Calculated properties

Task: estimate the LDA result for CdZn3Se3Te (R3m).
Answer: Debye temperature from elastic wave velocities 239.9 K

Q: What does PBEsol give for SnHfCa2O6 (C2/m)?
A: The Debye temperature from elastic wave velocities is 531.4 K.

Task: estimate the GFN1-xTB (tight binding) result for GaAl4As5 (I-4m2).
Answer: Debye temperature from elastic wave velocities 308.9 K

Q: What does PBEsol give for ordered AgI0.25Cl0.25Br0.5 (I-4)?
A: The Debye temperature from elastic wave velocities is 97.07 K.

Task: estimate the HSE06 result for AgMgSr2 (P4mm).
Answer: Debye temperature from elastic wave velocities 190.3 K

Q: What does HISS give for LaSbO4 (I41/a)?
A: The Debye temperature from elastic wave velocities is 388.8 K.

Task: estimate the SevenNet-0+D3(BJ) (machine-learned potential) result for SrTiF5 (C2/c).
Answer: Debye temperature from elastic wave velocities 318.4 K

Task: estimate the PBEsol result for SnSc2MgN4 (I-42m).
Answer: Debye temperature from elastic wave velocities 457.5 K

Task: estimate the PBEsol result for TaV3Ga4 (Cm).
Answer: Debye temperature from elastic wave velocities 283.8 K

Task: estimate the r2SCAN result for GaAlS3 (R3c).
Answer: Debye temperature from elastic wave velocities 457.7 K

Q: What does r2SCAN give for PtCu2Ni (P4/mmm)?
A: The Debye temperature from elastic wave velocities is 324.8 K.

Q: What does PBEsol give for monoclinic HfO2 (P21/c) (at p = 2 GPa)?
A: The Debye temperature from elastic wave velocities is 472.6 K.
Experiment gives HfO2 (P21/c) at ambient pressure a Debye temperature of 484 K (polycrystal, from elastic constants, from sonic-resonance elastic moduli).

Q: What does PBEsol give for Ir10WTa (C2/m)?
A: The Debye temperature from elastic wave velocities is 435.3 K.

Task: estimate the PBEsol result for Pb7Se2Te5 (C2/m).
Answer: Debye temperature from elastic wave velocities 188.9 K

Task: estimate the PBEsol result for Ga3VO7 (R3m).
Answer: Debye temperature from elastic wave velocities 487.4 K

Q: What does r2SCAN give for InWV2 (P4/mmm)?
A: The Debye temperature from elastic wave velocities is 371.2 K.

Q: What does PET-MAD-S 1.6 (machine-learned potential) give for Ag3CuCs4Po4 (I-42m)?
A: The Debye temperature from elastic wave velocities is 115.2 K.

Q: What does WC give for ordered Ba0.5Sr0.5Se0.5Te0.5 (R3m)?
A: The Debye temperature from elastic wave velocities is 213.9 K.

Q: What does vdW-DF3-opt2 give for ZnRu2V (P4/mmm)?
A: The Debye temperature from elastic wave velocities is 424.4 K.

Task: estimate the GAM result for CuIrLa (P-6m2) (remark: doubtful: it relaxed to a cell whose proportions differ from the given one's by over 8%).
Answer: Debye temperature from elastic wave velocities 191.2 K

Task: estimate the PBEsol result for ordered Cd0.2Zn0.8Te0.8S0.2 (I-4).
Answer: Debye temperature from elastic wave velocities 224.5 K

Task: estimate the PBEsol result for Ti3VC2N2 (Cmmm).
Answer: Debye temperature from elastic wave velocities 977.4 K

Task: estimate the PBEsol result for AuPdPtHf (I-4m2).
Answer: Debye temperature from elastic wave velocities 295.7 K

Q: What does PET-OMat-S (machine-learned potential) give for ordered Sc0.375In0.375Al0.25N (P2/m)?
A: The Debye temperature from elastic wave velocities is 625.1 K.